DFT results

We ran DFT (PBE) on Fe₂PbTi₂ (P4/mbm, No. 127) and found that its net spin moment is 0.55 Bohr magnetons per atom.
We ran DFT-LDA on Janus SnSSe (P3m1) and found that its calculated band-gap energy is 0.57 eV. Experiment gives SnSSe (alloy, P-3m1) a band gap of 1.59 eV (nanostructure, diffuse reflectance).
When Co₂Fe₅NiPd₂ (Amm2, No. 38) is calculated with DFT (PBEsol), the volume is 11.9 A^3/atom.
We ran DFT (PBEsol) on CuPt (P4mm, No. 99) (-4.5% [100] uniaxial strain, lateral dimensions fixed) and found that its calculated band-gap energy is 0.00 eV.
When O₆RuSr₂Ti (I4/m, No. 87) is calculated with MACE-MPA-0 (machine-learned potential), the volume is 12.5 A^3/atom.
We ran GFN1-xTB (tight binding) on GeSi7C8 (Pm) (on the lattice of SnSi7C8) and found that its calculated direct gap Eg,dir is 2.591 eV.
When MoReS₂Se₂ (P3m1, No. 156) is calculated with DFT-LDA, the DOS near EF (about ±0.2 eV) is 0.449 states/eV per atom.
When C₂NbSb (P6₃mc, No. 186) is calculated with DFT-LDA (remark: doubtful: it relaxed to a cell whose proportions differ from the given one's by over 8%), the volume is 17.4 A^3/atom.
When Hf₂O₈SnZr (Pmm2, No. 25) is calculated with DFT (r2SCAN) (remark: doubtful: it includes the strain energy of another functional's geometry), the E_f is -3.31 eV/atom.
When Cd₃Se₄Zn (P3m1, No. 156) (-0.75% (0001) biaxial strain) is calculated with DFT (PBEsol), the lattice parameter along the a axis is 4.185 Å, the length of lattice vector c is 13.99 Å, the ρ_calc is 5.625 g/cm3, the average nearest-neighbor distance ⟨dNN⟩ is 2.557 Å, the shortest center-to-vertex distance in the Zn coordination polyhedron is 2.444 Å and the distance from zinc to the furthest atom in its first coordination sphere is 2.518 Å.
We ran PBE+D3(BJ) on nickel sulphide (P4/nmm, No. 129) and found that its calculated band-gap energy is 0.00 eV. When NiS (hexagonal NiAs-type, low-temperature phase, P63/mmc) is measured, the band gap is 0.15 eV (single crystal, optical reflectivity).
When Ca₂La (Fd-3m, No. 227) is calculated with PET-OMAD-S (machine-learned potential), the polycrystalline longitudinal sound velocity is 6.064 km s⁻¹, the polycrystalline transverse sound velocity is 4.013 km s⁻¹ and the θD from elastic constants is 382.4 K.
When AgInO₆V₂ (P4/mmm, No. 123) (pressure: 16 GPa) is calculated with DFT (PBE), the DOS near EF (about ±0.2 eV) is 0.392 states/eV per atom.
We ran DFT (r2SCAN) on iridium monosilicide (P2₁3, No. 198) and found that its volume is 13.3 A^3/atom. In the lab, IrSi (Pnma) shows a volume of 13.99 Å³/atom (diffraction).
We ran DFT (PBEsol) on Cl₄CoLi₂ (Cmmm, No. 65) (-1.5% (001) biaxial strain) and found that its net spin moment is 0.43 Bohr magnetons per atom. When unstrained Cl4CoLi2 (Cmmm) is measured, the saturation moment per atom is 0.34 μB (powder, in a saturating field, 2.5 K, SQUID magnetisation at 70 kOe).
We ran HSE06+D3(BJ)-ATM on γ-indium(II) selenide (-0.8% [11-20] uniaxial strain) (remark: doubtful: it includes the strain energy of another functional's geometry) and found that its energy relative to the unstrained structure is -0.573 meV atom⁻¹.
When InGaAlP3 (P3m1) (on the lattice of InGaAlAs3) is calculated with DFT (PBEsol), the electron effective mass m* is 0.07 mₑ.
When kawazulite (Bi₂SeTe₂) is calculated with PBE+D3(BJ) (remark: doubtful: the gap is so narrow that the bands may be crossed or inverted), the calculated direct gap Eg,dir is 0.047 eV. Experimentally, it has a band gap of 0.3 eV (n-type).
We ran PET-OMAD-S (machine-learned potential) on Hg₃Te₄Zn (P-4m2, No. 115) and found that its lowest zone-center optical phonon frequency (negative if imaginary) is 13.47 cm⁻¹.
When GaIn₃O₆ (Cm, No. 8) (+0.8% (001) biaxial strain) is calculated with DFT (PBE) (remark: doubtful), the hole effective mass (harmonic mean over directions) is 1.528 mₑ.
We ran WC on a sheet of GeSb2Te4 and found that its lowest zone-center optical phonon frequency (negative if imaginary) is 35.05 cm⁻¹.
When TaNbO5 (Pm) (-2% uniaxial strain along [001]) is calculated with DFT (PBEsol), the hole effective mass (harmonic mean over directions) is 1.801 mₑ.
We ran HSE06@PBE on a 2D form of Al₄SSe₂Te and found that its calculated band-gap energy is 2.35 eV.
When H₂NiO₂ (C2/m, No. 12) is calculated with PBE0, the net spin moment is 0.00 Bohr magnetons per atom.